Relaxed structures from a DFT study of P on S's site in ZnS (F-43m)

They can include metastable forms and reference structures, such as a clean host or a free molecule. Learned potentials proposed many of the starting structures, and made any amorphous part.

A periodic cell (PS26Zn27, charge -1), relaxed in r2SCAN:
54
Lattice="-8.0852 0 8.0852 0 8.0852 8.0852 -8.0852 8.0852 0" pbc="T T T"
Zn -5.387 2.702 2.695
Zn -8.088 5.41 2.7
Zn -10.762 8.085 2.698
S -4.04 4.044 4.044
S -6.728 6.73 4.048
S -9.441 9.437 4.054
Zn -8.085 2.701 5.409
Zn -2.693 2.695 5.389
Zn -10.777 5.393 5.39
Zn -5.399 5.398 5.387
Zn -13.469 8.084 5.403
Zn -8.086 8.085 5.373
S -6.722 4.049 6.728
S -9.427 6.734 6.741
S -4.038 6.735 6.734
S -12.114 9.435 6.724
S -6.737 9.429 6.735
S -9.431 12.129 6.737
Zn -10.76 2.701 8.083
Zn -13.468 5.41 8.08
Zn -8.083 5.374 8.083
Zn -16.124 8.133 8.127
Zn -10.793 8.086 8.08
Zn -5.385 8.088 8.082
Zn -13.51 10.745 8.124
Zn -8.084 10.786 8.083
Zn -10.777 13.484 8.093
S -9.44 4.05 9.443
S -12.115 6.728 9.438
S -6.735 6.733 9.431
P -14.819 9.444 9.429
S -9.432 9.429 9.431
S -4.037 9.43 9.435
S -12.114 12.138 9.423
S -6.736 12.13 9.432
S -9.438 14.813 9.428
Zn -13.517 8.135 10.731
Zn -16.128 10.744 10.739
Zn -10.779 5.397 10.77
Zn -8.084 8.088 10.782
Zn -10.797 10.786 10.78
Zn -13.473 13.462 10.78
S -9.433 6.737 12.129
S -12.119 9.422 12.132
S -6.733 9.431 12.131
S -14.83 12.137 12.138
S -9.431 12.121 12.128
S -12.126 14.818 12.125
Zn -10.779 8.105 13.475
Zn -13.471 10.785 13.456
Zn -16.16 13.484 13.475
S -9.437 9.421 14.818
S -12.124 12.121 14.823
S -14.824 14.813 14.814

A periodic cell (PS26Zn27, charge +1), relaxed in r2SCAN:
54
Lattice="-8.0852 0 8.0852 0 8.0852 8.0852 -8.0852 8.0852 0" pbc="T T T"
Zn -5.733 8.433 2.727
Zn -3.128 5.831 2.903
Zn -7.907 10.606 3.273
S -4.015 4.045 3.955
S -6.81 6.816 4.023
S -9.467 9.303 4.221
Zn -5.375 5.468 5.266
Zn -2.7 2.737 5.406
Zn -0.032 5.393 5.407
Zn -10.748 5.365 5.467
Zn -8.103 7.981 5.591
Zn -5.285 10.799 5.595
S -6.672 4.073 6.532
S -4.052 6.744 6.683
S -12.127 9.45 6.714
S -9.444 12.135 6.745
S -6.715 9.401 6.817
S -9.433 6.614 6.944
Zn -5.389 2.775 7.982
Zn -7.884 5.27 8.075
Zn -2.721 5.415 8.063
Zn -5.354 8.05 8.13
Zn -10.804 8.137 8.107
Zn -2.57 10.585 8.076
Zn -8.093 10.789 8.091
Zn -5.436 13.499 8.102
P -15.183 9.78 9.135
S -8.675 3.283 9.3
S -12.381 6.984 9.434
S -9.445 9.449 9.441
S -12.137 12.137 9.393
S -6.757 12.138 9.438
S -9.453 14.826 9.395
S -6.707 6.681 9.473
S -3.988 9.396 9.469
Zn -8.079 8.097 10.727
Zn -5.401 10.773 10.721
Zn -10.81 10.815 10.762
Zn -13.414 13.462 10.812
Zn -8.118 13.506 10.76
Zn -10.765 16.115 10.815
S -9.433 6.706 12.052
S -6.711 9.403 12.077
S -12.212 9.502 12.114
S -9.457 12.148 12.106
S -12.092 14.782 12.195
S -14.689 12.157 12.306
Zn -10.856 8.075 13.356
Zn -8.079 10.775 13.368
Zn -5.387 8.088 13.467
S -9.462 9.361 14.62
S -14.841 14.823 14.797
S -12.005 12.125 15.027
Zn -8.168 8.074 16.066

A periodic cell (PS26Zn27, charge +1, atomic moments summing to 1.3 μB), relaxed in r2SCAN with forces of up to 0.15 eV/Å left:
54
Lattice="-8.0852 0 8.0852 0 8.0852 8.0852 -8.0852 8.0852 0" pbc="T T T"
Zn -0.03 2.708 2.716
Zn -8.073 5.402 2.692
Zn -2.697 5.395 2.701
S -4.041 4.034 4.042
S -6.725 6.739 4.045
S -9.437 9.411 4.051
Zn -2.692 2.716 5.389
Zn -10.778 5.392 5.39
Zn -5.381 5.396 5.386
Zn -0.006 5.395 5.392
Zn -8.072 8.081 5.402
Zn -2.693 8.068 5.389
Zn -5.382 10.78 5.403
S -6.741 4.037 6.733
S -9.43 6.731 6.736
S -4.043 6.728 6.744
S -12.116 9.412 6.729
S -6.733 9.429 6.739
S -9.426 12.119 6.742
Zn -5.369 2.709 8.047
Zn -13.475 5.401 8.094
Zn -8.082 5.397 8.085
Zn -2.689 5.397 8.076
Zn -10.766 8.082 8.094
Zn -5.392 8.09 8.089
Zn -8.075 10.778 8.092
Zn -2.707 10.784 8.082
S -9.432 4.035 9.427
S -12.123 6.741 9.442
S -6.736 6.73 9.432
P -14.812 9.407 9.439
S -9.428 9.43 9.434
S -4.042 9.43 9.431
S -12.126 12.114 9.437
S -6.735 12.128 9.432
S -9.424 14.831 9.427
Zn -5.391 5.397 10.776
Zn -13.449 8.138 10.809
Zn -8.079 8.091 10.775
Zn -2.706 8.085 10.771
Zn -10.765 10.78 10.786
Zn -5.393 10.781 10.774
S -9.423 6.727 12.122
S -6.736 9.43 12.125
S -14.815 12.115 12.127
S -9.427 12.138 12.121
S -12.125 14.814 12.125
S -12.096 9.437 12.157
Zn -5.395 8.084 13.459
Zn -8.086 10.785 13.459
S -9.46 9.443 14.792
S -12.13 12.137 14.826
S -14.823 14.828 14.825
Zn -8.112 8.145 16.132

A periodic cell (PS26Zn27, charge +3, atomic moments summing to 1.2 μB), relaxed in r2SCAN with forces of up to 0.14 eV/Å left:
54
Lattice="-8.0852 0 8.0852 0 8.0852 8.0852 -8.0852 8.0852 0" pbc="T T T"
Zn -2.908 5.616 2.935
Zn -5.174 7.885 2.985
Zn -8.119 10.809 3.362
S -4.007 3.98 4.007
S -6.803 6.751 4.027
S -9.508 9.32 4.213
Zn -5.347 5.419 5.294
Zn -10.774 5.39 5.398
Zn -8.072 8.038 5.539
Zn -10.819 10.794 5.495
Zn -5.338 10.767 5.539
Zn -8.092 13.5 5.497
S -6.734 4.074 6.558
S -4.035 6.73 6.681
S -9.452 6.678 6.821
S -12.181 9.412 6.806
S -6.728 9.418 6.802
S -9.442 12.126 6.777
Zn -5.313 2.903 7.925
Zn -0.217 7.981 7.915
Zn -7.912 5.463 7.977
Zn -2.762 10.609 7.973
Zn -2.717 5.417 8.06
Zn -10.75 8.119 8.117
Zn -5.362 8.066 8.081
Zn -8.091 10.784 8.112
Zn -5.419 13.445 8.114
P -7.428 2.027 9.08
S -8.878 3.479 9.252
S -6.703 6.708 9.443
S -12.153 6.755 9.434
S -9.426 9.428 9.447
S -4.015 9.397 9.443
S -12.154 12.143 9.437
S -6.737 12.115 9.441
S -9.454 14.835 9.443
Zn -8.054 8.097 10.729
Zn -10.765 10.805 10.732
Zn -5.396 10.759 10.73
Zn -8.095 13.459 10.736
Zn -13.446 13.51 10.809
Zn -10.814 16.144 10.807
S -9.36 6.695 12.1
S -6.707 9.401 12.085
S -12.13 9.499 12.127
S -9.467 12.157 12.088
S -12.126 14.815 12.177
S -14.71 12.188 12.296
Zn -8.085 10.786 13.303
Zn -10.79 8.043 13.384
Zn -5.402 8.097 13.467
S -9.454 9.425 14.65
S -12.067 12.141 14.905
S -14.806 14.859 14.887

A periodic cell (PS26Zn27, atomic moments summing to 0.7 μB), relaxed in r2SCAN with forces of up to 0.18 eV/Å left:
54
Lattice="-8.0852 0 8.0852 0 8.0852 8.0852 -8.0852 8.0852 0" pbc="T T T"
Zn -8.085 5.394 2.693
S -4.039 4.025 4.038
S -6.729 6.719 4.046
S -9.411 9.434 4.02
Zn -2.695 2.695 5.386
Zn -10.778 5.391 5.387
Zn -5.385 5.394 5.381
Zn -8.074 8.083 5.377
S -6.744 4.053 6.72
S -9.436 6.748 6.73
S -4.039 6.727 6.731
S -6.733 9.426 6.73
S -9.431 12.11 6.733
S -12.145 9.434 6.751
Zn -5.431 2.744 8.115
Zn -13.471 5.395 8.079
Zn -8.089 5.401 8.074
Zn -2.694 5.391 8.076
Zn -16.144 8.105 8.097
Zn -10.789 8.085 8.09
Zn -5.386 8.086 8.078
Zn -8.079 10.776 8.084
S -9.439 4.05 9.42
S -12.117 6.719 9.434
S -6.736 6.735 9.428
P -14.822 9.402 9.426
S -9.433 9.427 9.43
S -4.037 9.428 9.426
S -12.118 12.135 9.438
S -6.736 12.123 9.427
S -9.439 14.802 9.42
Zn -8.044 2.744 10.741
Zn -10.78 5.393 10.779
Zn -5.383 5.404 10.78
Zn -13.5 8.106 10.753
Zn -8.085 8.088 10.777
Zn -2.683 8.084 10.764
Zn -10.787 10.774 10.784
Zn -5.393 10.777 10.771
S -9.43 6.728 12.122
S -12.12 9.415 12.129
S -6.737 9.428 12.126
S -14.809 12.136 12.134
S -9.435 12.123 12.124
S -12.118 14.831 12.128
Zn -8.089 5.391 13.47
Zn -10.781 8.092 13.467
Zn -5.397 8.083 13.477
Zn -13.462 10.774 13.464
Zn -8.095 10.776 13.476
S -9.44 9.413 14.809
S -12.123 12.123 14.818
S -14.825 14.799 14.806
Zn -10.77 10.775 16.155

A periodic cell (PS26Zn27, charge +2, atomic moments summing to 0.6 μB), relaxed in r2SCAN:
54
Lattice="-8.0852 0 8.0852 0 8.0852 8.0852 -8.0852 8.0852 0" pbc="T T T"
Zn -2.943 5.619 2.929
Zn -5.245 7.928 2.934
Zn -7.987 10.752 3.25
S -4.023 3.978 4.005
S -6.81 6.743 4.03
S -9.466 9.345 4.187
Zn -5.37 5.397 5.307
Zn -5.401 0.011 5.405
Zn -10.773 5.391 5.409
Zn -8.089 8.029 5.535
Zn -10.801 10.79 5.478
Zn -5.343 10.796 5.533
Zn -8.104 13.527 5.492
S -6.712 4.044 6.586
S -4.058 6.726 6.674
S -9.44 6.657 6.848
S -12.168 9.428 6.809
S -6.726 9.415 6.785
S -9.439 12.125 6.766
Zn -5.347 2.857 8.043
Zn -7.929 5.373 8.031
Zn -2.679 10.623 7.985
Zn -2.707 5.431 8.059
Zn -10.752 8.117 8.111
Zn -5.366 8.061 8.089
Zn -8.089 10.779 8.101
Zn -5.446 13.453 8.087
P -7.329 1.913 9.12
S -8.865 3.422 9.211
S -6.71 6.704 9.444
S -12.18 6.765 9.423
S -4.012 9.405 9.429
S -6.749 12.118 9.441
S -12.125 12.179 9.441
S -9.454 14.85 9.406
S -9.43 9.432 9.451
Zn -8.058 8.09 10.737
Zn -5.406 10.746 10.723
Zn -10.773 10.819 10.74
Zn -8.132 13.474 10.723
Zn -13.438 13.517 10.819
Zn -10.79 16.155 10.794
S -9.394 6.701 12.086
S -6.713 9.401 12.094
S -12.175 9.507 12.1
S -9.458 12.156 12.1
S -12.11 14.835 12.182
S -14.723 12.218 12.303
Zn -10.84 8.051 13.361
Zn -8.097 10.772 13.354
S -9.498 9.388 14.604
S -12.061 12.144 14.921
S -14.836 14.875 14.881
Zn -8.219 8.145 16.082

A periodic cell (PS63Zn64, charge -1), relaxed in r2SCAN:
128
Lattice="-10.7802 0 10.7802 0 10.7802 10.7802 -10.7802 10.7802 0" pbc="T T T"
Zn -5.382 2.692 2.691
Zn -8.09 5.4 2.691
Zn -10.783 8.112 2.698
Zn -13.451 10.779 2.697
S -4.047 4.042 4.044
S -6.737 6.733 4.043
S -9.42 9.416 4.059
S -12.146 12.138 4.061
Zn -8.088 2.692 5.398
Zn -2.695 2.693 5.39
Zn -10.782 5.393 5.392
Zn -5.391 5.391 5.389
Zn -13.475 8.086 5.39
Zn -8.09 8.086 5.39
Zn -16.168 10.778 5.392
Zn -10.782 10.779 5.365
S -6.736 4.043 6.733
S -9.433 6.736 6.739
S -4.042 6.737 6.738
S -12.128 9.431 6.738
S -6.736 9.431 6.741
S -14.822 12.125 6.738
S -9.432 12.126 6.727
S -12.129 14.823 6.742
Zn -10.782 2.7 8.11
Zn -5.389 2.693 8.084
Zn -13.474 5.39 8.086
Zn -8.089 5.391 8.085
Zn -2.693 5.391 8.086
Zn -16.169 8.085 8.085
Zn -10.783 8.084 8.082
Zn -5.391 8.088 8.086
Zn -18.863 10.78 8.108
Zn -13.477 10.778 8.083
Zn -8.089 10.785 8.077
Zn -10.776 13.473 8.077
S -9.42 4.058 9.417
S -12.127 6.737 9.433
S -6.736 6.741 9.432
S -14.822 9.431 9.432
S -9.431 9.43 9.432
S -4.045 9.431 9.432
S -17.499 12.137 9.414
S -12.128 12.128 9.432
S -6.737 12.124 9.433
S -14.817 14.823 9.43
S -9.435 14.821 9.433
S -12.128 17.513 9.432
Zn -13.45 2.699 10.778
Zn -16.168 5.393 10.778
Zn -10.782 5.367 10.778
Zn -18.863 8.111 10.778
Zn -13.477 8.084 10.776
Zn -8.088 8.079 10.783
Zn -21.517 10.824 10.823
Zn -16.194 10.78 10.778
Zn -10.782 10.779 10.777
Zn -5.382 10.785 10.784
Zn -18.906 13.435 10.823
Zn -13.483 13.473 10.783
Zn -8.084 13.478 10.778
Zn -16.169 16.172 10.784
Zn -10.776 16.18 10.784
Zn -13.476 18.866 10.784
S -12.143 4.059 12.14
S -14.821 6.736 12.126
S -9.433 6.728 12.127
S -17.5 9.415 12.139
S -12.127 9.43 12.129
S -6.736 9.431 12.127
P -20.213 12.13 12.127
S -14.832 12.126 12.128
S -9.433 12.125 12.127
S -4.031 12.126 12.127
S -17.5 14.841 12.117
S -12.127 14.821 12.125
S -6.737 14.821 12.13
S -14.823 17.516 12.129
S -9.433 17.529 12.128
S -12.145 20.195 12.117
Zn -18.908 10.825 13.431
Zn -21.518 13.434 13.433
Zn -13.475 5.391 13.471
Zn -16.17 8.086 13.47
Zn -10.777 8.079 13.472
Zn -13.482 10.784 13.472
Zn -8.083 10.779 13.477
Zn -16.195 13.479 13.476
Zn -10.782 13.478 13.477
Zn -18.864 16.149 13.476
Zn -13.477 16.173 13.477
Zn -16.168 18.864 13.479
S -12.128 6.74 14.824
S -14.819 9.431 14.824
S -9.433 9.431 14.824
S -17.502 12.115 14.838
S -12.127 12.124 14.823
S -6.736 12.128 14.823
S -20.224 14.839 14.84
S -14.821 14.822 14.822
S -9.43 14.821 14.823
S -17.517 17.516 14.823
S -12.128 17.515 14.824
S -14.823 20.211 14.824
Zn -18.864 13.479 16.145
Zn -13.474 8.088 16.168
Zn -16.17 10.787 16.17
Zn -10.776 10.785 16.178
Zn -13.478 13.479 16.172
Zn -21.556 16.172 16.17
Zn -16.171 16.17 16.17
Zn -18.862 18.864 16.172
S -12.129 9.431 17.514
S -14.822 12.127 17.518
S -9.433 12.127 17.529
S -17.517 14.822 17.519
S -12.128 14.822 17.516
S -20.211 17.516 17.517
S -14.821 17.514 17.518
S -17.516 20.21 17.517
Zn -13.475 10.787 18.866
Zn -16.168 13.479 18.863
Zn -18.863 16.173 18.863
Zn -21.556 18.867 18.865
S -12.142 12.115 20.198
S -14.824 14.822 20.212
S -17.516 17.515 20.212
S -20.223 20.195 20.195

A periodic cell (PS63Zn64, charge +1, atomic moments summing to 1.4 μB), relaxed in r2SCAN:
128
Lattice="-10.7802 0 10.7802 0 10.7802 10.7802 -10.7802 10.7802 0" pbc="T T T"
Zn -8.086 8.094 0.01
Zn -0.038 2.687 2.722
Zn -2.7 5.394 2.7
Zn -10.771 8.094 2.693
Zn -5.387 8.086 2.704
S -4.04 4.037 4.044
S -6.736 6.735 4.044
S -9.421 9.438 4.046
S -12.138 12.108 4.055
Zn -2.702 2.706 5.399
Zn -5.39 5.393 5.39
Zn -0.005 5.391 5.395
Zn -13.474 8.084 5.391
Zn -8.077 8.085 5.395
Zn -2.694 8.084 5.39
Zn -10.771 10.774 5.402
Zn -5.37 10.774 5.411
Zn -8.076 13.473 5.404
S -6.736 4.037 6.74
S -9.432 6.734 6.737
S -4.041 6.731 6.739
S -12.127 9.429 6.74
S -6.733 9.428 6.742
S -14.821 12.12 6.739
S -9.43 12.126 6.74
S -12.126 14.817 6.739
Zn -5.382 2.706 8.078
Zn -13.476 5.391 8.085
Zn -8.081 5.395 8.078
Zn -2.694 5.394 8.087
Zn -16.169 8.084 8.086
Zn -10.777 8.085 8.088
Zn -5.389 8.084 8.086
Zn -0.006 8.087 8.084
Zn -13.469 10.78 8.092
Zn -8.082 10.779 8.089
Zn -2.713 10.774 8.066
Zn -10.776 13.473 8.091
Zn -5.392 13.474 8.087
Zn -8.084 16.17 8.092
S -9.439 4.032 9.43
S -12.127 6.733 9.434
S -6.738 6.727 9.435
S -14.822 9.429 9.434
S -9.432 9.429 9.433
S -4.042 9.429 9.432
S -17.507 12.108 9.422
S -12.126 12.125 9.434
S -6.736 12.126 9.433
S -14.822 14.817 9.435
S -9.431 14.821 9.434
S -12.125 17.517 9.435
Zn -8.065 2.689 10.736
Zn -10.779 5.396 10.781
Zn -5.387 5.391 10.775
Zn -13.472 8.085 10.783
Zn -8.084 8.09 10.78
Zn -2.695 8.088 10.774
Zn -16.16 10.774 10.79
Zn -10.777 10.781 10.783
Zn -5.393 10.78 10.778
Zn -13.469 13.473 10.784
Zn -8.085 13.474 10.781
Zn -2.713 13.477 10.772
Zn -10.777 16.167 10.783
Zn -5.395 16.171 10.781
S -12.126 4.029 12.123
S -14.823 6.734 12.128
S -9.432 6.735 12.128
S -17.518 9.441 12.141
S -12.127 9.43 12.128
S -6.736 9.43 12.129
P -20.205 12.098 12.136
S -14.82 12.126 12.13
S -9.431 12.126 12.129
S -4.043 12.126 12.127
S -17.527 14.801 12.13
S -12.126 14.821 12.13
S -6.736 14.82 12.128
S -14.821 17.513 12.129
S -9.431 17.518 12.129
S -12.117 20.229 12.121
Zn -8.088 5.394 13.473
Zn -10.78 8.09 13.476
Zn -5.393 8.085 13.474
Zn -18.837 10.835 13.512
Zn -13.471 10.779 13.478
Zn -8.086 10.781 13.474
Zn -2.706 10.776 13.469
Zn -16.158 13.472 13.483
Zn -10.779 13.474 13.476
Zn -5.394 13.474 13.474
Zn -13.468 16.17 13.477
Zn -8.085 16.167 13.476
S -12.125 6.727 14.822
S -14.819 9.428 14.827
S -9.431 9.43 14.824
S -12.127 12.126 14.824
S -6.737 12.125 14.823
S -20.209 14.803 14.816
S -14.819 14.827 14.823
S -9.433 14.821 14.824
S -17.519 17.51 14.822
S -12.122 17.526 14.818
S -14.823 20.208 14.823
S -17.478 12.133 14.864
Zn -8.086 8.085 16.167
Zn -10.782 10.78 16.167
Zn -5.394 10.781 16.166
Zn -13.474 13.474 16.168
Zn -8.086 13.474 16.166
Zn -16.168 16.171 16.173
Zn -10.779 16.172 16.165
S -12.129 9.428 17.518
S -14.821 12.133 17.52
S -9.433 12.126 17.517
S -17.516 14.827 17.523
S -12.131 14.829 17.51
S -20.212 17.513 17.52
S -14.822 17.519 17.518
S -17.517 20.208 17.516
Zn -10.789 13.478 18.845
Zn -8.09 10.775 18.852
S -12.166 12.142 20.174
S -14.829 14.829 20.21
S -17.522 17.526 20.219
S -20.218 20.226 20.22
Zn -10.816 10.842 21.516

A periodic cell (PS63Zn64, atomic moments summing to 0.6 μB), relaxed in r2SCAN:
128
Lattice="-10.7802 0 10.7802 0 10.7802 10.7802 -10.7802 10.7802 0" pbc="T T T"
Zn -5.389 5.39 -0.001
Zn -8.088 8.088 0.001
Zn -8.084 5.392 2.696
Zn -2.7 5.397 2.696
Zn -10.778 8.088 2.691
Zn -5.389 8.083 2.696
Zn -8.102 10.79 2.689
S -4.038 4.035 4.042
S -6.731 6.73 4.047
S -12.086 12.135 4.001
S -9.428 9.407 4.058
Zn -10.781 5.39 5.39
Zn -5.388 5.388 5.391
Zn -0.004 5.401 5.399
Zn -8.081 8.08 5.393
Zn -2.695 8.086 5.39
Zn -10.769 10.776 5.38
Zn -5.383 10.776 5.397
Zn -13.459 13.469 5.373
S -6.738 4.036 6.741
S -9.434 6.734 6.737
S -4.042 6.733 6.738
S -12.128 9.435 6.733
S -6.734 9.423 6.738
S -14.822 12.126 6.738
S -9.433 12.125 6.738
S -12.127 14.814 6.735
Zn -8.084 5.399 8.078
Zn -2.697 5.387 8.084
Zn -10.779 8.089 8.081
Zn -5.389 8.086 8.085
Zn -0.002 8.08 8.082
Zn -13.47 10.78 8.089
Zn -8.082 10.78 8.081
Zn -2.7 10.778 8.079
Zn -16.187 13.469 8.101
Zn -10.775 13.476 8.087
Zn -8.084 16.17 8.085
S -9.45 4.064 9.41
S -12.134 6.746 9.427
S -6.737 6.733 9.432
S -14.826 9.434 9.43
S -9.43 9.431 9.431
S -4.041 9.424 9.43
S -12.125 12.126 9.435
S -6.735 12.123 9.431
S -14.826 14.814 9.433
S -9.43 14.821 9.435
S -12.132 17.51 9.427
S -17.558 12.136 9.474
Zn -8.137 2.767 10.82
Zn -10.788 5.404 10.774
Zn -5.383 5.399 10.776
Zn -13.479 8.089 10.781
Zn -8.085 8.086 10.78
Zn -2.696 8.082 10.777
Zn -21.545 10.791 10.787
Zn -16.18 10.774 10.79
Zn -10.778 10.779 10.781
Zn -5.385 10.779 10.777
Zn -13.473 13.476 10.785
Zn -8.083 13.474 10.778
Zn -10.781 16.173 10.779
S -12.143 4.057 12.115
S -14.823 6.734 12.127
S -9.431 6.735 12.129
S -17.509 9.413 12.134
S -12.129 9.431 12.13
S -6.734 9.431 12.126
P -20.212 12.07 12.126
S -14.824 12.125 12.126
S -9.432 12.126 12.128
S -4.042 12.124 12.13
S -17.498 14.84 12.139
S -12.125 14.822 12.13
S -6.738 14.821 12.127
S -14.822 17.515 12.129
S -9.431 17.509 12.128
S -12.137 20.193 12.121
Zn -10.728 2.767 13.435
Zn -10.78 8.086 13.476
Zn -5.386 8.089 13.475
Zn -13.48 10.78 13.478
Zn -8.086 10.778 13.474
Zn -16.172 13.466 13.488
Zn -10.782 13.474 13.477
Zn -5.392 13.476 13.471
Zn -18.856 16.183 13.482
Zn -13.475 16.17 13.476
Zn -13.464 21.555 13.464
S -12.128 6.733 14.823
S -14.822 9.423 14.826
S -9.434 9.431 14.826
S -17.497 12.112 14.843
S -12.129 12.123 14.825
S -6.739 12.126 14.821
S -20.197 14.846 14.848
S -14.819 14.822 14.825
S -9.434 14.822 14.822
S -17.511 17.526 14.829
S -12.125 17.513 14.821
S -14.816 20.215 14.825
Zn -8.085 8.089 16.175
Zn -10.784 10.779 16.175
Zn -5.393 10.78 16.166
Zn -18.852 13.466 16.169
Zn -13.478 13.473 16.173
Zn -8.089 13.476 16.168
Zn -16.169 16.169 16.172
Zn -13.472 18.862 16.168
S -12.13 9.423 17.519
S -14.822 12.122 17.518
S -9.429 12.124 17.517
S -17.515 14.821 17.521
S -12.129 14.821 17.515
S -20.21 17.515 17.519
S -14.822 17.517 17.518
S -17.515 20.216 17.523
Zn -16.167 13.473 18.863
Zn -10.792 13.465 18.865
Zn -13.476 16.169 18.864
Zn -16.173 18.862 18.867
Zn -18.875 21.556 18.876
S -12.145 12.113 20.194
S -14.824 14.821 20.212
S -17.518 17.512 20.215
S -20.218 20.189 20.199
Zn -13.473 13.464 21.548

A periodic cell (PS63Zn64, charge +2, atomic moments summing to 0.6 μB), relaxed in r2SCAN with forces of up to 0.10 eV/Å left:
128
Lattice="-10.7802 0 10.7802 0 10.7802 10.7802 -10.7802 10.7802 0" pbc="T T T"
Zn -5.377 8.064 2.698
Zn -13.469 10.777 2.699
Zn -2.929 5.617 2.993
Zn -7.809 10.498 3.024
Zn -10.521 13.321 3.283
S -6.732 6.726 4.043
S -4.03 3.971 4.067
S -9.478 9.421 4.074
S -12.149 12.059 4.186
Zn -5.391 5.377 5.397
Zn -13.471 8.082 5.403
Zn -8.086 8.054 5.409
Zn -2.697 8.077 5.394
Zn -16.166 10.779 5.404
Zn -5.386 10.771 5.398
Zn -10.782 10.73 5.535
Zn -13.473 13.47 5.503
Zn -8.028 13.487 5.548
Zn -10.78 16.217 5.541
S -6.709 4.01 6.714
S -9.45 6.734 6.725
S -4.035 6.716 6.734
S -6.739 9.418 6.733
S -12.141 9.382 6.816
S -14.837 12.108 6.794
S -9.412 12.109 6.799
S -12.124 14.822 6.805
Zn -8.018 5.429 7.988
Zn -2.783 10.69 7.963
Zn -10.77 8.048 8.137
Zn -16.164 8.085 8.104
Zn -5.389 8.067 8.081
Zn -8.058 10.747 8.132
Zn -13.477 10.768 8.137
Zn -16.177 13.477 8.122
Zn -10.767 13.465 8.144
Zn -5.359 13.466 8.132
Zn -13.486 16.181 8.132
Zn -8.07 16.186 8.133
Zn -10.785 18.899 8.13
S -9.401 4.059 9.262
S -6.737 6.723 9.429
S -4.051 9.41 9.423
S -12.123 6.684 9.482
S -14.829 9.419 9.479
S -9.429 9.41 9.46
S -17.555 12.128 9.488
S -12.127 12.117 9.464
S -6.722 12.119 9.454
S -14.832 14.816 9.465
S -9.42 14.825 9.458
S -12.123 17.527 9.457
Zn -8.047 2.856 10.671
Zn -10.653 5.38 10.686
Zn -5.378 5.413 10.791
Zn -13.441 8.098 10.796
Zn -8.071 8.078 10.791
Zn -2.695 8.093 10.784
Zn -16.146 10.806 10.805
Zn -10.767 10.78 10.798
Zn -5.386 10.761 10.784
Zn -13.46 13.484 10.8
Zn -8.085 13.463 10.79
Zn -5.407 16.137 10.79
Zn -10.783 16.165 10.792
Zn -8.123 18.856 10.788
P -10.108 1.985 11.874
S -11.641 3.495 11.891
S -14.806 6.714 12.117
S -9.426 6.695 12.133
S -17.519 9.428 12.131
S -12.118 9.428 12.147
S -6.725 9.418 12.137
S -14.812 12.129 12.148
S -9.424 12.12 12.139
S -4.004 12.118 12.113
S -12.123 14.824 12.144
S -6.736 14.81 12.139
S -14.819 17.529 12.141
S -9.432 17.511 12.141
S -12.108 20.257 12.111
S -17.533 14.822 12.15
Zn -5.387 13.444 13.439
Zn -10.797 18.86 13.439
Zn -10.754 8.088 13.458
Zn -13.463 10.782 13.489
Zn -8.076 10.772 13.473
Zn -16.144 13.482 13.472
Zn -10.776 13.47 13.477
Zn -18.837 16.198 13.508
Zn -13.474 16.174 13.477
Zn -8.088 16.157 13.481
Zn -16.153 18.881 13.498
S -12.07 6.721 14.849
S -14.825 9.42 14.819
S -9.414 9.408 14.816
S -12.123 12.123 14.827
S -6.709 12.111 14.811
S -14.83 14.833 14.821
S -9.428 14.815 14.824
S -12.13 17.536 14.811
S -14.803 20.223 14.842
S -17.527 12.175 14.853
S -17.496 17.531 14.851
S -20.112 14.924 15.025
Zn -10.769 10.762 16.145
Zn -13.482 13.475 16.149
Zn -8.069 13.458 16.14
Zn -10.786 16.174 16.136
Zn -16.151 16.182 16.192
Zn -18.848 18.88 16.194
S -12.114 9.396 17.484
S -14.856 12.138 17.484
S -9.412 12.104 17.482
S -12.146 14.843 17.479
S -14.812 17.524 17.542
S -17.505 20.22 17.548
S -17.461 14.851 17.597
S -20.184 17.565 17.591
Zn -10.802 13.458 18.751
Zn -8.093 10.785 18.866
Zn -13.471 16.164 18.862
S -12.208 12.069 19.986
S -14.786 14.824 20.248
S -17.504 17.535 20.258
S -20.226 20.265 20.261
Zn -10.892 10.859 21.441
Zn -13.472 13.34 21.419

A periodic cell (PS26Zn27, charge +3, net moment 2 μB), relaxed in HSE06:
54
Lattice="-8.0852 0 8.0852 0 8.0852 8.0852 -8.0852 8.0852 0" pbc="T T T"
Zn -2.921 5.62 2.959
Zn -5.177 7.881 2.981
Zn -8.157 10.849 3.365
S -4.021 3.976 4.025
S -6.802 6.743 4.031
S -9.507 9.32 4.197
Zn -5.357 5.411 5.308
Zn -10.768 5.385 5.399
Zn -8.069 8.04 5.522
Zn -10.814 10.778 5.494
Zn -5.337 10.761 5.526
Zn -8.076 13.501 5.494
S -6.737 4.065 6.588
S -4.035 6.725 6.695
S -9.452 6.687 6.811
S -12.168 9.399 6.796
S -6.723 9.414 6.79
S -9.435 12.125 6.767
Zn -5.236 2.931 7.886
Zn -0.233 7.92 7.887
Zn -7.908 5.481 7.968
Zn -2.778 10.601 7.969
Zn -2.712 5.403 8.074
Zn -10.747 8.116 8.119
Zn -5.361 8.057 8.089
Zn -8.085 10.778 8.102
Zn -5.418 13.436 8.117
P -7.461 2.067 9.02
S -8.905 3.503 9.253
S -12.148 6.749 9.432
S -6.71 6.718 9.449
S -9.426 9.434 9.441
S -4.026 9.403 9.447
S -6.743 12.117 9.438
S -9.454 14.83 9.45
S -12.141 12.143 9.45
Zn -8.064 8.102 10.739
Zn -10.756 10.796 10.746
Zn -5.406 10.761 10.737
Zn -8.1 13.45 10.744
Zn -13.448 13.511 10.8
Zn -10.817 16.144 10.799
S -9.361 6.708 12.117
S -6.713 9.406 12.092
S -12.124 9.495 12.13
S -9.461 12.152 12.102
S -12.124 14.816 12.171
S -14.706 12.189 12.284
Zn -8.082 10.784 13.324
Zn -10.791 8.048 13.4
Zn -5.402 8.098 13.462
S -9.443 9.429 14.678
S -12.07 12.143 14.897
S -14.789 14.854 14.88
